DFT results

Formula; Symmetry; System; Functional; Remark; top zone-centre optical mode [cm^-1]; expt.
C2Hf3N2Ti; P4/mmm, #123; -; DFT (PBEsol); without LO-TO splitting; 690; -
Hg2SSe; P3m1; -; PET-OMat-S (machine-learned potential); without LO-TO splitting; 223; -
carbon (C); Fd-3m, #227; +1.5% shear strain between [110] and [001]; r2SCAN meta-GGA; without LO-TO splitting; 1343; unstrained C (diamond, Fd-3m): highest zone-centre phonon = 1331 cm⁻¹ (Raman)
MgIn2Se4; P-42m; -; r2SCAN meta-GGA; without LO-TO splitting; 291; -
MnGa; P213; on the lattice of MnSi; r2SCAN meta-GGA; without LO-TO splitting; 359; -
cinnabar-type mercury selenide; -; -; r2SCAN meta-GGA; without LO-TO splitting; 227; HgSe (F-43m): highest zone-centre phonon = 132 cm⁻¹ (far-infrared reflectivity)
Cr3WSb8; P422; -2.4% biaxial strain in the (110) plane; DFT (PBEsol); without LO-TO splitting; 252; -
MoPt2-type Pt2W; -; +2% biaxial strain in the (001) plane; DFT (PBEsol); without LO-TO splitting; 192; -